HSE run on Al4 As1 P3 (112̄0) in R3m, no. 160, 7.9 Å film finished: valence band maximum below the vacuum level = 6.12 eV
r²SCAN run on rutile (TiO₂), (110) face, 6.4 Å film finished: valence band maximum below the vacuum level = 7.88 eV; vs experimental value: ionisation energy = 8.2 eV ((110) face)
HSE06@PBE run on Ge2 Si3 Sn1 (112̄0) in P3m1, no. 156, 6.0 Å film, hydrogen-capped finished: valence band maximum below the vacuum level = 5.09 eV
r²SCAN run on α-quartz SiO₂ (0001), 12.7 Å film finished: valence band maximum below the vacuum level = 8.71 eV; vs experimental value: SiO2 (amorphous): ionisation energy = 9.4 eV
optB88-vdW run on BiNbC2 in R3m, sheet, 1 layer (remark: doubtful) finished: valence band maximum below the vacuum level = 6.02 eV
DFT-LDA run on monoclinic InSe in C2/m, sheet, 3 layers finished: valence band maximum below the vacuum level = 5.69 eV
HSE run on Sb2 Te3 in R3̄m, no. 166, atomically thin sheet, 3 layers finished: valence band maximum below the vacuum level = 4.70 eV
r²SCAN run on Ga1 In1 N4 Sc2 (010) in P2₁/m, no. 11, 7.9 Å film finished: valence band maximum below the vacuum level = 4.10 eV
r²SCAN run on tetragonal YOF (100), 9.5 Å film finished: valence band maximum below the vacuum level = 5.07 eV
HSE run on Hg3 Se1 Te2 (112̄0) in P3m1, no. 156, 9.0 Å film finished: valence band maximum below the vacuum level = 5.44 eV
r²SCAN run on C2 Si1 Ti1 (112̄0) in P3m1, no. 156, 4.9 Å film finished: valence band maximum below the vacuum level = 4.35 eV
DFT-LDA run on orthorhombic GeS in Pnma, no. 62, atomically thin sheet, 2 layers finished: valence band maximum below the vacuum level = 5.10 eV; vs experimental value: GeS (orthorhombic (GeS-type, Pnma)): ionisation energy = 5.7 eV (photoemission)